Computed values

- AlBNP (P3m1), -1.5% axial strain along [1-100] at fixed cross-section: DFT-HSE06 calculated band gap 1.82 eV
- wurtzite ZnO (P6_3mc), uniaxial [0001] strain of +1.5%: Tersoff (force field) average volume per atom 11.9 Å³/atom [experiment: unstrained ZnO (P63mc): volume = 11.90 Å³/atom (293 K, diffraction)]
- Li (Im-3m), -4.5% biaxial strain in the (001) plane, other dimensions held: DFT-PBEsol mean nearest-neighbour (NN) spacing 2.886 angstrom, minimum first-shell distance around Li 2.886 angstrom, d_max from Li to its first coordination shell 2.886 angstrom
- halite (NaCl), at 4 GPa: PET-OMAD-S (machine-learned potential) bulk modulus K 43 GPa [experiment: NaCl (B1 rock salt, Fm-3m) at ambient pressure: bulk modulus = 25 GPa (300 K, earlier elasticity measurements)]
- NaIn2 (P6_3/mmc): PET-MAD-S 1.6 (machine-learned potential) C44 15.21 GPa, VRH Poisson's ratio 0.247, longitudinal wave velocity of the polycrystalline aggregate 3.306 km s⁻¹, transverse wave speed cT in a polycrystalline solid 1.916 km s⁻¹, Debye temperature ΘD from the average sound velocity 213.3 K
- YAg (R-3m): DFT-PBEsol D_calc 7.114 g/cm³, mean nearest-neighbour (NN) spacing 3.101 angstrom, mean Ag–neighbor distance (8 nearest neighbors) 3.101 angstrom
- CaCu2Si2 (I4/mmm): rev-vdW-DF2 average volume per atom 16.1 Å³/atom [experiment: volume = 16.32 Å³/atom (diffraction)]
- A15 V3Ge (Pm-3n): MS2 electronic density of states near the Fermi level (within about 0.2 eV) 1.365 states/eV per atom
- rhombohedral MoB2, (0001)-plane biaxial strain: +1%: PET-OMat-S (machine-learned potential) average volume per atom 9.3 Å³/atom [experiment: unstrained MoB2 (P6/mmm): volume = 8.14 Å³/atom (diffraction)]
- Ag2In3 (P-3m1): DFT-r2SCAN c-axis resistivity–mean free path product 10.04 10⁻¹⁶ Ω m²
- Sc2InN3 (I4/mmm), (001)-plane biaxial strain: +0.75%: DFT-PBEsol lattice strain perpendicular to the (001) planes -0.537 %
- cubic CdS (F-43m), (111)-plane biaxial strain: -0.75%: DFT-PBEsol effective mass of electrons 0.11 mₑ [experiment: unstrained CdS (P63mc): electron mass = 0.21 m_e (average weighted mass)]
- HfGeO4 (Cmmm): DFT-PBEsol (remark: without LO-TO splitting) highest phonon wavenumber at q = 0 (without LO–TO splitting) 800 cm⁻¹
- face-centered cubic Ag: EAM (force field) bulk modulus K 104 GPa [experiment: bulk modulus = 101 GPa]
- gamma-TiCu (P4/nmm), -3.6% biaxial strain in the (110) plane: SevenNet-0 (machine-learned potential) average volume per atom 14.0 Å³/atom [experiment: unstrained TiCu (P4/nmm): volume = 14.22 Å³/atom (diffraction)]
- CdCl2 (R-3m): PBE+D3(BJ) (remark: without LO-TO splitting) highest phonon wavenumber at q = 0 (without LO–TO splitting) 224 cm⁻¹
- TiMoC (I41md): PET-OMat-S (machine-learned potential) (remark: without LO-TO splitting) highest phonon wavenumber at q = 0 (without LO–TO splitting) 671 cm⁻¹
- KAlGe (P4/nmm): DFT-PBEsol heat of formation -0.22 eV/atom
- Pb3CdS4 (R-3m): PET-OMAD-S (machine-learned potential) C44 34.56 GPa, VRH Poisson's ratio 0.325, longitudinal wave velocity of the polycrystalline aggregate 3.497 km s⁻¹, transverse wave speed cT in a polycrystalline solid 1.779 km s⁻¹, Debye temperature ΘD from the average sound velocity 205.5 K
- WMoC (R3m): DFT-PBEsol intrinsic resistivity at 300 K 12.1 μΩ·cm
- C (Fd-3m), +1% biaxial strain in the (001) plane: DFT-PBE calculated min. direct gap 5.317 eV [experiment: unstrained C (Fd-3m): smallest direct gap = 7.3 eV (ultraviolet reflectance with Kramers-Kronig analysis)]
- WC-type ZrTe, uniaxial [0001] strain of -1.2%: DFT-PBE average vF 2.972 10⁵ m/s, strain energy per atom 1.433 meV per atom, uniaxial stress (tension positive) -1.473 GPa
- ordered Si0.5Sn0.5 (P-6m2), (0001)-plane biaxial strain: -1.6%: PBE+D3(BJ) average volume per atom 26.6 Å³/atom
- HfNbCN (P3m1): DFT-r2SCAN ab-plane ρ × λ 42.52 10⁻¹⁶ Ω m², c-axis resistivity–mean free path product 19.16 10⁻¹⁶ Ω m², VRH Poisson's ratio 0.263, longitudinal wave velocity of the polycrystalline aggregate 6.798 km s⁻¹, transverse wave speed cT in a polycrystalline solid 3.856 km s⁻¹, Debye temperature ΘD from the average sound velocity 566.3 K
- Ga2BAs2Sb (I-4m2): optB88-vdW average volume per atom 22.6 Å³/atom
- HfVMoC2 (R3m): DFT-r2SCAN average volume per atom 12.0 Å³/atom
- InAlO3 (R3m), (0001)-plane biaxial strain: -2.4%: PW91 average volume per atom 11.0 Å³/atom
- alpha-Sn: DFT-r2SCAN lattice constant a 6.568 angstrom, D_calc 5.566 g/cm³, mean nearest-neighbour (NN) spacing 2.844 angstrom, minimum first-shell distance around Sn 2.844 angstrom, d_max from Sn to its first coordination shell 2.844 angstrom [experiment: a = 6.491 Å (α, diamond, 298 K), density = 5.8 g/cm³ (α, 293 K)]
- β-SiC: PET-OMAD-S (machine-learned potential) longitudinal wave velocity of the polycrystalline aggregate 11.74 km s⁻¹, transverse wave speed cT in a polycrystalline solid 7.330 km s⁻¹, Debye temperature ΘD from the average sound velocity 1103 K [experiment: longitudinal speed of sound = 11.2 km/s (cubic), Debye temperature = 1200 K (3C); SiC (phase not stated): transverse speed of sound = 7600 m/s (ceramic, 1.8% porosity)]
- Hf2TiN3 (P-3m1): rev-vdW-DF2 (remark: doubtful: it includes the strain energy of another functional's geometry) heat of formation -2.06 eV/atom
- ordered Cs0.75Li0.25F (Pm-3m): DFT-PBE average volume per atom 25.6 Å³/atom
- Ta2RuPt (I4/mmm): DFT-PBEsol bulk modulus K 272 GPa